Calculated properties

gallium indium nitride (GaIn$_{3}$N$_{4}$) (P3m1, #156) by DFT-PBEsol → lattice constant a 3.442 Å, lattice constant c 11.22 Å
TiMoAl$_{6}$ intermetallic (C2/m, #12), (010) facet, 5.7 Å film by PET-OMat-S (machine-learned potential) → surface energy 1.78 J/m²
cristobalite-type BAsO$_{4}$ by PBE+D3 → volume 11.6 Å³ per atom [experiment: volume 11.26 Å³/atom (diffraction)]
indium gallium aluminum arsenide (In$_{2}$Ga$_{2}$AlAs$_{5}$) (R3m, #160) by DFT-PBE (remark: without LO-TO splitting) → highest zone-center phonon frequency 351 cm⁻¹
CoNiTiSnO6 (R3) by DFT-PBEsol → volume 10.5 Å³ per atom
BaHCl (P4/nmm) by PET-MAD-S 1.6 (machine-learned potential) → volume 23.2 Å³ per atom [experiment: volume 23.29 Å³/atom (diffraction)]
indium gallium selenide (In$_{3}$GaSe$_{4}$) (P2$_{1}$/m, #11), two-dimensional (2D) nanosheet, 2 layers by DFT (LDA) → ionization potential 5.59 eV
barium lead titanium oxide (BaPbTi$_{2}$O$_{6}$) (I4mm, #107) by DFT (LDA) → formation energy -3.05 eV per atom